Calculated properties

compound & space group & system & theory & volume [Å³ per atom] & expt. \\
\hline
MgCuVO4 & Cmcm & - & MS0 & 11.0 & - \\
stannite silver zinc tin sulfide & - & - & vdW-DF-cx & 22.5 & - \\
rhombohedral LuAlB$_{2}$O$_{6}$ & R-3, #148 & - & DFT (r2SCAN) & 9.5 & - \\
monoclinic InAsS & P2$_{1}$/m, #11 & +1.6% axial strain in the [100] direction & DFT-PBEsol & 21.5 & - \\
tetragonal MgSc$_{2}$Pd$_{3}$ & P4/mmm, #123 & - & DFT-PBEsol & 16.9 & - \\
Al3P2As & C222 & at 3 GPa & DFT-PBEsol & 20.5 & - \\
trigonal Nb$_{4}$CN$_{3}$ & P-3m1, #164 & - & PET-OMat-S (machine-learned potential) & 11.0 & - \\
orthorhombic InGa$_{4}$As$_{5}$ & Imm2, #44 & - & DFT (r2SCAN) & 23.8 & - \\
tetragonal NaGaSnO$_{4}$ & I-4, #82 & - & DFT (LDA) & 15.0 & - \\
Ti2Si & P4/nmm & - & PET-OMat-S (machine-learned potential) & 15.8 & - \\
rhombohedral magnesium selenide & R3m, #160 & -0.8% axial strain in the [1-100] direction & DFT-PBEsol & 26.1 & - \\
rhombohedral CsLaSeTe & R3m, #160 & - & LC-ωPBE & 38.9 & - \\
tetragonal TaWGeSi$_{3}$ & P4mm, #99 & +0.8% (100) biaxial strain & DFT-PBEsol & 14.4 & - \\
BaSrZnGe & Amm2 & - & HSE12s & 33.4 & - \\
tetragonal CdCu$_{2}$Zn$_{4}$ & I4/mmm, #139 & - & PET-OMAD-S (machine-learned potential) & 14.2 & - \\
Nb5W2 & R-3m & - & DFT-PBEsol & 16.9 & - \\
tetragonal VSnO$_{4}$ & I4$_{1}$md, #109 & - & HSEsol & 10.6 & - \\
orthorhombic MgHgZnTe$_{3}$ & Pmm2, #25 & - & DFT (r2SCAN) & 32.5 & - \\
rhombohedral aluminum monotelluride & R-3m, #166 & +1.5% (0001) biaxial strain & PET-OMat-S+D3(BJ) (machine-learned potential) & 31.1 & - \\
rhombohedral Hg$_{5}$Se$_{4}$Te & R3m, #160 & +2.4% axial strain in the [0001] direction & DFT (LDA) & 29.6 & - \\
rhombohedral cesium & R-3m, #166 & - & PET-OMAD-S (machine-learned potential) & 114.1 & Cs (Im-3m): volume = 110.45 Å³/atom (5 K, diffraction) \\
cubic Co$_{6}$In$_{2}$CN & Fm-3m, #225 & - & SOGGA & 10.8 & - \\
orthorhombic W$_{4}$Si$_{3}$Ge$_{5}$ & Imm2, #44 & at 10 GPa & DFT-PBEsol & 13.7 & - \\
orthorhombic Au$_{2}$In$_{2}$B & Immm, #71 & - & DFT (r2SCAN) & 19.4 & - \\